Computed values

Calculations on C8H10MnN12 (P-1) with r2SCAN+rVV10 yield a V/N of 10.0 Å³ per atom. When it is measured, the volume is 10.41 Å³/atom (100 K, diffraction). With DFT (r2SCAN), we obtain for Fe2IrSi (Immm) a V/N of 12.3 Å³ per atom. Calculations on ZrNb3Rh6 (P21/m) with DFT (r2SCAN) yield a V/N of 15.6 Å³ per atom. With DFT (r2SCAN), we obtain for V4W2Al3 (P-1) a V/N of 14.5 Å³ per atom. Calculations on C$_{17}$H$_{17}$ClN$_{2}$O$_{2}$ (Pc, #7) with r2SCAN+rVV10 yield a V/N of 9.3 Å³ per atom. Calculations on KMgIrH$_{6}$ (P312, #149) with DFT (r2SCAN) yield a V/N of 12.6 Å³ per atom. With r2SCAN+rVV10, we obtain for CuAsF5 (C2/c) a V/N of 13.0 Å³ per atom. Calculations on Li$_{2}$ScPuO$_{6}$ (R3, #146) with DFT (r2SCAN) yield a V/N of 11.2 Å³ per atom. With DFT (r2SCAN), we obtain for Co2NiGe2 (Pmma) a V/N of 12.3 Å³ per atom. Calculations on C$_{8}$H$_{18}$Cu$_{2}$I$_{2}$N$_{2}$ (P2$_{1}$/c, #14) with r2SCAN+rVV10 yield a V/N of 10.6 Å³ per atom. Experiment gives it a volume of 11.05 Å³/atom (100 K, diffraction). With DFT (r2SCAN), we obtain for BaYNb$_{6}$Cl$_{18}$ (R3, #146) a V/N of 24.5 Å³ per atom. With r2SCAN+rVV10, we obtain for FrNa4I5 (C2/m) a V/N of 38.4 Å³ per atom.